* PbFCl-type BaFBr, ε_[110] = +2.4%, uniaxial: PBEsol volume 25 Å³/atom; vs lab value: unstrained BaFBr (P4/nmm): volume 25.20 Å³/atom (diffraction)
* tetragonal NbScSr2O6 (P4/mmm, No. 123): PBEsol modulus of rigidity (Hill average) 90.03 GPa, modulus of elasticity (Hill average) 227.8 GPa, stiffness matrix element C11 343.5 GPa, stiffness matrix element C12 80.81 GPa, stiffness matrix element C13 75.87 GPa
* elpasolite cesium sodium yttrium fluoride (Fm-3m, No. 225): PBE volume 19 Å³/atom
* orthorhombic SSeI4 (Cmmm, No. 65), under an applied pressure of 2 GPa: PBE0@PBE theoretical smallest valence-to-conduction band gap at the same k-point 2.002 eV
* rhombohedral AlInNSb (R3m, No. 160), under +4.5% shear between [0001] and [1-100]: WC (remark: doubtful) average Fermi velocity 3.940 10⁵ m/s
* wurtzite MgTe (P63mc), +2% biaxial strain in the (0001) plane, other dimensions held: PBEsol theoretical E_gap 2.2 eV; vs lab value: unstrained MgTe (β, wurtzite, P63mc): band gap 3.49 eV (direct)
* vacancy-ordered double perovskite cesium hexabromostannate, lattice fixed to that of Cs2SnCl6: PBE mean distance to the closest neighbouring atom 2.897 Å, mean first-shell distance ⟨R⟩ for the Br site 2.640 Å
* monoclinic Al3As2Sb (Pm, No. 6): MACE-MPA-0+D3(BJ) (machine-learned potential) modulus of rigidity (Hill average) 30.44 GPa, modulus of elasticity (Hill average) 80.65 GPa, isotropic Poisson ratio (VRH) 0.325, Vickers hardness (empirical model) 4.596 GPa, polycrystalline P-wave velocity 5.423 km s⁻¹, speed of sound (shear waves, polycrystal) 2.762 km s⁻¹
* tetragonal Hf2SrBaO6 (P4/mmm, No. 123), +1% axial strain along [001] at fixed cross-section: r²SCAN mean distance to the closest neighbouring atom 2.238 Å, distance from hafnium to the closest atom in its first coordination shell 2.058 Å, longest Hf–X distance (X = first-shell neighbor) 2.117 Å
* orthorhombic CdCoB2 (Amm2, No. 38): PBEsol volume 11 Å³/atom
* rhombohedral ZrHfSn2O6 (R3m, No. 160): AM05 hole effective mass mh* harmonically averaged over directions 0.897 mₑ
* C40 chromium disilicide, ε_[0001] = -2.4%, uniaxial: PBEsol volume 11 Å³/atom; vs lab value: unstrained CrSi2 (P6422): volume 12.02 Å³/atom (diffraction)